First-principles data

Q: What does PBE+D2 give for Heusler LiAg₂Sn(1 1 0) (Fm3̄m) (4.6 Å film)?
A: The density of states N(E) averaged over approximately E_F ± 0.2 eV is 0.344 states/eV per atom.

Task: estimate the GGA-PBE result for SnGeO₄(1 0 0) (P4̄2₁m) (6.9 Å film).
Answer: ionization potential (IP) 8.00 eV

Task: estimate the WC result for hexagonal Rb₃As(0001) (5.4 Å film).
Answer: ionization potential (IP) 0.88 eV

Task: estimate the GGA-PBEsol result for the (110) surface of Zr2PtZn (P4mm) (9.5 Å film).
Answer: density of states N(E) averaged over approximately E_F ± 0.2 eV 0.693 states/eV per atom

Task: estimate the GGA-PBEsol result for Ni₂GeSi (Pmn2₁).
Answer: lattice parameter along the a axis 3.363 angstrom, b 5.257 angstrom, c lattice constant 5.641 angstrom, crystal density 7.263 g/cc, mean nearest-neighbor separation 2.295 angstrom and closest atom–atom distance 2.256 angstrom

Q: What does GGA-PBEsol give for a neutral O monovacancy (site 1 of 4) in GeSiO₄ (P2₁) (24-atom cell)?
A: The mean outward relaxation of the nearest neighbours around the defect is -0.286 angstrom and the maximum host-atom displacement is 0.562 angstrom.

Q: What does GGA-PBE give for a (1 1 0) slab of Li-Zn compound LiZn (Pm3̄m) (17.2 Å film)?
A: The workfunction is 3.37 eV.

Q: What does HSE06@PBE give for a (1 1 0) slab of gallium phosphide (GaP) (9.7 Å film)?
A: The conduction band minimum below the vacuum level is 4.11 eV.
Experiment gives it an electron affinity of 3.74 eV ((110) face, photoemission ionisation energy less the band gap).

Task: estimate the GGA-PBE result for a two-dimensional structure of Sb₂Te₃.
Answer: conduction band minimum below the vacuum level 4.35 eV

Q: What does GGA-PBE give for a (101̄0) slab of barium strontium oxide (BaSr₂O₃) (P3̄m1) (6.4 Å film)?
A: The conduction band minimum below the vacuum level is 0.80 eV.

Task: estimate the r²SCAN result for In replacing Al in V₂AlC MAX phase (P6₃/mmc) (1 in 8).
Answer: density of states N(E) averaged over approximately E_F ± 0.4 eV 0.550 states/eV per atom

Task: estimate the r²SCAN+rVV10 result for a neutral Cl monovacancy in PbFCl (Pmmn) (under -2% of biaxial strain in the (100) plane, 24-atom cell).
Answer: total spin magnetic moment of the cell 1 μB and largest local spin magnetic moment μ_spin 0.026 μB

Task: estimate the r²SCAN+D3(BJ)-ATM result for a (0 0 1) slab of lithium titanium fluoride (Li₂TiF₆) (P4₂/mnm) (9.1 Å film).
Answer: ionization potential (IP) 8.85 eV

Task: estimate the GGA-PBEsol result for Ni replacing Pt (next to 8 Fe, 2 Pd and 2 Pt) in Fe-Pt-Pd compound Fe₄Pt₃Pd (Cmmm) (16.7% Ni).
Answer: density of states N(E) averaged over approximately E_F ± 0.4 eV 0.754 states/eV per atom, near-E_F spin polarization -50.48 %, total spin magnetic moment of the cell 26.79 μB and largest local spin magnetic moment μ_spin 2.921 μB

Q: What does LDA give for a neutral O monovacancy in ReO3-type WO₃ (32-atom cell) (remark: doubtful: the moment doesn't fit the electron count, so bands are partly filled on this k-mesh)?
A: The computed widest gap in the density of states around E_F is 0.524 eV and the computed gap between the highest occupied and lowest unoccupied levels is 0.000 eV.
Experimentally, undoped WO3 (γ, monoclinic I) has a band gap of 2.6 eV (298 K).

Q: What does GGA-PBE give for Cd substituting for Al (site 3 of 3) in InAlN2 (Cm) (16.7% Cd) (remark: doubtful: the moment doesn't fit the electron count, so bands are partly filled on this k-mesh)?
A: The total spin magnetic moment of the cell is 0.856 μB and the largest local spin magnetic moment μ_spin is 0.152 μB.

Q: What does GGA-PBE give for Co(0 0 1) (Fm3̄m) (7.0 Å film)?
A: The mean nearest-neighbor separation is 2.439 angstrom, the z_max − z_min of the slab's atomic positions is 5.184 angstrom and the closest atom–atom distance is 2.439 angstrom.

Task: estimate the WC result for the (0001) surface of hcp Hf (P63/mmc) (22.7 Å film).
Answer: workfunction 4.44 eV
As measured, Hf (P63/mmc) has a work function of 3.53 eV (thermionic).

Q: What does GGA-PBEsol give for a neutral Li monovacancy in NaLiTaNbO₆ (R3) (40-atom cell)?
A: The total spin magnetic moment of the cell is 0.999 μB and the largest local spin magnetic moment μ_spin is 0.074 μB.

Q: What does LAK give for Ag replacing Ir (next to 3 Ni, 1 Ru and 6 Si) in ruthenium iridium nickel silicide (RuIr₃Ni₂Si₃) (P3m1) (1 in 12) (remark: doubtful: it includes the strain energy of another functional's geometry)?
A: The ΔE_sub is 2.39 eV.

Task: estimate the GFN1-xTB (tight binding) result for tin germanide (SnGe) (P6₃mc).
Answer: bulk modulus K 65 GPa

Task: estimate the GGA-PBEsol result for palladium sulfide (Pd₄S) (P4̄2₁c).
Answer: volume 14.4 Å3/atom

Task: estimate the r²SCAN result for hafnium titanium nitride (HfTi₂N₃) (P2/m) (remark: doubtful: it includes the strain energy of another functional's geometry).
Answer: ΔE_f -1.95 eV per atom

Q: What does r²SCAN+rVV10 give for the (010) surface of HfZrO4 (P21/m) (7.1 Å film)?
A: The conduction band minimum below the vacuum level is 2.11 eV.